First-principles data

[GLLB-SC] ordered GeS0.5Se0.5 (P21/m), 2D sheet, 3-layer: calculated smallest valence-to-conduction band gap at the same k-point = 1.995 eV [experiment: bulk GeS0.5Se0.5 (alloy, Pnma): smallest direct gap 1.38 eV (polarised absorption and photoreflectance)]